Benchmark for Co2TlS2 (I4/mmm)

### Lattice constant a
| source | value | notes |
|---|---|---|
| DFT (PBEsol) | 3.653 Å | calculated |
| expt. | 3.741 Å | diffraction |

### Volume
| source | value | notes |
|---|---|---|
| rev-vdW-DF2 | 17.53 Å³/atom | calculated |
| DFT-LDA | 16.51 Å³/atom | calculated |
| PET-OMat-S (machine-learned potential) | 18.16 Å³/atom | calculated |
| DFT (PBEsol) | 16.88 Å³/atom | calculated |
| expt. | 18.13 Å³/atom | diffraction |

### Lattice constant c
| source | value | notes |
|---|---|---|
| DFT (PBEsol) | 12.64 Å | calculated |
| expt. | 12.956 Å | X-ray diffraction |

### Net moment
| source | value | notes |
|---|---|---|
| rev-vdW-DF2 | 0.339 μB/atom | calculated |
| DFT (PBEsol) | 0.336 μB/atom | calculated |
| DFT-LDA | 0.276 μB/atom | calculated |
| expt. | 0.328 μB/atom | from the saturation magnetisation |